Computed values

According to r2SCAN, VTa5C6 (space group P-3m1) has a theoretical band gap of 0.00 eV.
According to GW (G₀W₀@PBE), Mo2Se3Te (space group P3m1, No. 156) has a theoretical band gap of 0.95 eV. As measured, Mo2Se3Te (alloy, P63/mmc) has an optical gap of 1.42 eV (1 layer, photoluminescence peak).
According to PBE+D4, In2SiO5 (space group Pnma, No. 62) has a theoretical band gap of 2.02 eV.
According to HSE06, Sc2TaNbO8 (space group P2) (+2.25% shear strain between [010] and [100]) has a theoretical band gap of 5.25 eV.
According to GW (G₀W₀@LDA), CuAu-ordered Ga2PAs (space group P-4m2) has a theoretical band gap of 1.73 eV. Experimentally, GaP0.5As0.5 (alloy, F-43m) has a band gap of 2.05 eV.
According to rSCAN, SnSeTe (space group P3m1, No. 156) (on the lattice of PtSeTe) has a theoretical band gap of 0.00 eV.
At the PBEsol level, TaNbRu6 (space group P4/mmm) (+2.4% shear strain between [001] and [110]) shows a theoretical band gap of 0.00 eV.
At the RPBE level, zinc-blende zirconium monocarbide (space group F-43m, No. 216) shows a theoretical band gap of 0.53 eV.